DFT results

[HSE06+D3(BJ)] Ge3Ga3Sb3Se2S (space group P31m): calculated band gap = 0.6 eV
[r²SCAN] Al2CS (space group P-4m2, tetragonal), +4.5% shear, axes [001] and [110]: mean distance to the nearest neighbour = 2.056 Å, shortest distance from S to its first shell of neighbours = 2.320 Å, longest distance from S to its first shell of neighbours = 2.374 Å
[r²SCAN] CuNi (space group Pm-3m, cubic): magnetic moment = 0.1 μB per atom
[PET-OMat-S (machine-learned potential)] Al2In4AsSb5 (space group P3m1, trigonal), under biaxial strain of +2% in the (0001) plane, other dimensions fixed (remark: without LO-TO splitting): highest zone-center phonon = 292 cm⁻¹
[r²SCAN] In4As2NP (space group Cm, monoclinic), at a pressure of 1 GPa: lowest optical phonon at the zone centre (negative if imaginary) = 34.91 cm⁻¹
[HSE] Sn6Se2TeS3 (space group C2, monoclinic): calculated band gap = 0.0 eV
[PET-OMAD-S+D3(BJ) (machine-learned potential)] AlGaHgTe2Se2 (space group C2, monoclinic): bulk modulus = 39 GPa
[GGA-PBEsol] TlKGe2Br6 (space group R3, rhombohedral): elastic Debye temperature = 117.8 K
[MS-PBEl] K2LiNaS2 (space group C2, monoclinic): volume = 28 Å³ per atom
[GGA-PBEsol] Sr2Ca2Cd2P2BiSb (space group Cm, monoclinic), in the unit cell of Sr2Ca2Mg2P2BiSb: calculated smallest direct gap = 0.332 eV
[r2SCAN+SOC] RhNb3 (space group Pm-3n, cubic): volume = 17 Å³ per atom; vs measured: volume 16.73 Å³/atom (diffraction)
[r²SCAN] PbTe (lead telluride) (space group P63/mmc, hexagonal), under biaxial strain of +2.4% in the (11-20) plane, other dimensions fixed: lowest optical phonon at the zone centre (negative if imaginary) = -53.98 cm⁻¹
[HSE] Ga2In2P3As (space group R3m, rhombohedral) (remark: doubtful: it includes the strain energy of another functional's geometry): formation energy = -0.4 eV per atom
[TASK] Ga2Zr3Ta (space group Fmm2, orthorhombic): calculated band gap = 0.0 eV
[GGA-PBEsol] LaCr2Si2C (space group P4/mmm), +0.5% uniaxial strain along [001]: volume = 14 Å³ per atom
[MACE-MPA-0 (machine-learned potential)] PdIrSr2N2 (space group Pmmm, orthorhombic): shear modulus (Hill average) = 34.29 GPa, Young's modulus (Hill average) = 89.43 GPa, Poisson's ratio (Hill average) = 0.304, longitudinal speed of sound in a polycrystal = 4.092 km/s, transverse speed of sound in a polycrystal = 2.171 km/s, elastic Debye temperature = 270.2 K
[PET-OMat-S+D3(BJ) (machine-learned potential)] AuSCl (space group P-1): volume = 24 Å³ per atom
[GGA-PBEsol] MgCd5Se6 (space group R3): calculated smallest direct gap = 0.847 eV
[SevenNet-0 (machine-learned potential)] Co5WTi4 (space group P4/mmm, tetragonal): formation energy = -0.3 eV per atom
[r2SCAN+rVV10] TiHf2Te6 (space group C2/m, monoclinic): mean distance from the Hf site to its 6 nearest neighbours = 2.868 Å
[PET-MAD-S 1.6 (machine-learned potential)] NiAs-type aluminum arsenide, under biaxial strain of +2.4% in the (0001) plane, other dimensions fixed: lowest optical phonon at the zone centre (negative if imaginary) = 135.1 cm⁻¹
[vdW-DF-cx] FeScO3 (space group R-3c, rhombohedral): magnetic moment = 0.2 μB per atom
[DFT-LDA] CoFe2 (space group I4/mmm, tetragonal), at a pressure of 4 GPa: magnetic moment = 2.3 μB per atom
[HSE] MgLuNO (space group P4/mmm): formation energy = -2.3 eV per atom